TaScMg2 (Pmm2, orthorhombic) by PBEsol -> V/N 20.1 Å3/atom
Na5Cl4I (P4/mmm, tetragonal) by PBE -> lowest zone-centre optic mode frequency (negative when imaginary) -43.88 cm^-1
AlGa7Sb8 (P-4m2, tetragonal) by PET-OMat-S (machine-learned potential) -> lowest zone-centre optic mode frequency (negative when imaginary) 32.25 cm^-1
TaRhSr4O8 (C2/m, monoclinic) by PBEsol (remark: doubtful: the gap is so narrow that the bands may be crossed or inverted) -> theoretical bandgap 0.12 eV
WSeTe (R3m, rhombohedral) by PBE+D3(BJ) -> calculated density 9.793 g/cc, mean nearest-neighbour distance 2.603 Å, length of lattice vector a 3.395 Å, unit-cell edge length c 19.90 Å, ⟨dNN⟩ (W site, 6-fold coordination) 2.631 Å
Ga3CuCo (P3m1, trigonal) by PET-OMat-S (machine-learned potential) -> elastic constant C44 54.63 GPa, VRH Poisson's ratio 0.274, vL (polycrystal) 4.996 km s⁻¹, S-wave velocity of the polycrystalline material 2.790 km s⁻¹, Debye temperature from elastic wave velocities 378.9 K
W2MoO9 (Cmmm) by PBE -> V/N 15.2 Å3/atom
Sn2K2Se5 (C2/c, monoclinic), at 1.5 GPa by r2SCAN -> theoretical bandgap 1.27 eV
Al3In2As3Sb2 (R3m, rhombohedral) by MACE-MPA-0 (machine-learned potential) -> V/N 28.0 Å3/atom
Ru3Ir (Imm2), -1.6% biaxial strain in the (100) plane by LDA -> density of states within about 0.2 eV of the Fermi energy 0.754 states/eV per atom, average band velocity magnitude at EF 6.298 10⁵ m/s
EuZnSi (Immm) by MACE-MPA-0 (machine-learned potential) -> enthalpy of formation -0.48 eV per atom
SnGe3S2Se2 (Pm, monoclinic), -2.4% uniaxial strain along [010] by rev-vdW-DF2 -> theoretical lowest direct bandgap 1.051 eV
Pb2ZrTiO6 (lead zirconate titanate 50/50) (Pmm2, orthorhombic), +3% biaxial strain in the (001) plane by PBEsol -> direction-averaged in-plane stress σip (positive for tension) 2.926 GPa
GeSi4C5 (I-4m2, tetragonal) by PET-MAD-S 1.6 (machine-learned potential) -> bulk modulus K 201 GPa
TiVO4 (Pnc2), -1% uniaxial strain along [001] by r2SCAN -> density of states within about 0.4 eV of the Fermi energy 0.261 states/eV per atom, near-EF spin polarization 99.72 %, largest atomic spin magnetic moment 1.022 μB, E(ε) − E(0) 0.854 meV per atom, longitudinal stress in uniaxial tension (+) or compression (−) -2.514 GPa
SnMg2SiO6 (R3, rhombohedral) by PBE (remark: doubtful) -> direction-averaged hole mass mh (harmonic mean) 2.157 m0
Bi2MnTe4, 2D form, +1% biaxial strain in its plane by SevenNet-0 (machine-learned potential) -> E(ε) − E(0) 1.050 meV per atom, mean in-plane stress (σxx + σyy)/2 (negative in compression) 0.711 N/m
spinel Sn3N4 (Fd-3m) by PBE -> length of lattice vector a 9.142 Å, calculated density 7.167 g/cc, mean nearest-neighbour distance 2.147 Å, shortest interatomic distance involving Sn 2.123 Å [observed: a = 9.014 Å (powder X-ray diffraction), density = 7.42 g/cm³ (γ, spinel)]
CdPbI4 (P3m1, trigonal) by r²SCAN+rVV10 -> theoretical lowest direct bandgap 2.703 eV
ThCr2Si2-type Pd2BaAs2, +2.4% biaxial strain in the (001) plane by revPBE -> density of states within about 0.2 eV of the Fermi energy 0.431 states/eV per atom
InGa2AlS6 (R3) by WC -> theoretical lowest direct bandgap 1.290 eV
In8P3As5 (Amm2, orthorhombic) by r2SCAN -> calculated density 5.246 g/cc, mean nearest-neighbour distance 2.592 Å, length of lattice vector a 4.265 Å, lattice constant b 17.06 Å, unit-cell edge length c 12.06 Å, ⟨dNN⟩ (In site, 4-fold coordination) 2.612 Å
TaZr2HfO8 (P-4m2, tetragonal) by PBE (remark: doubtful) -> density of states within about 0.4 eV of the Fermi energy 0.306 states/eV per atom
Hf2GeSiO8 (I-4, tetragonal) by MACE-MPA-0 (machine-learned potential) -> elastic constant C44 76.56 GPa, VRH Poisson's ratio 0.311, vL (polycrystal) 6.669 km s⁻¹, S-wave velocity of the polycrystalline material 3.494 km s⁻¹, Debye temperature from elastic wave velocities 535.5 K
cubic strontium tin oxide (Pm-3m, cubic) by CHGNet 0.3.0 (machine-learned potential) -> V/N 13.9 Å3/atom [observed: SrSnO3 (Pnma): volume = 13.13 Å³/atom (diffraction)]
Cu (copper) (Fm-3m, cubic) by LDA -> elastic constant C44 124.5 GPa [observed: C44 = 75 GPa (cubic, single crystal, 298 K)]
GeSc2Se2Te2 (I-4m2), -0.8% biaxial strain in the (001) plane by SevenNet-l3i5 (machine-learned potential) -> E(ε) − E(0) 1.354 meV per atom, direction-averaged in-plane stress σip (positive for tension) -1.044 GPa
B1 tantalum(IV) carbide by PET-OMAD-S (machine-learned potential) -> enthalpy of formation -0.69 eV per atom [observed: formation enthalpy = -140 kJ/mol (NaCl-type)]
SC16 GaAs (Pa-3), at 2 GPa by Tersoff (force field) (remark: doubtful: the result may have an error that comes from the set-up or the analysis) -> V/N 20.0 Å3/atom [observed: GaAs (F-43m) at ambient pressure: volume = 22.59 Å³/atom (diffraction)]
ZnHgMg2O4 (P4/mmm, tetragonal) by r²SCAN+rVV10 -> density of states within about 0.2 eV of the Fermi energy 0.086 states/eV per atom
Bi2Sn6AuNi (C2, monoclinic), -2.25% biaxial strain in the (010) plane by PBEsol -> density of states within about 0.2 eV of the Fermi energy 0.446 states/eV per atom, direction-averaged in-plane stress σip (positive for tension) -2.812 GPa
TiSiC2 (Pm, monoclinic), Pm order with 67% unlike pairs by PBEsol -> energy relative to the R3m ordering 48.83 meV per atom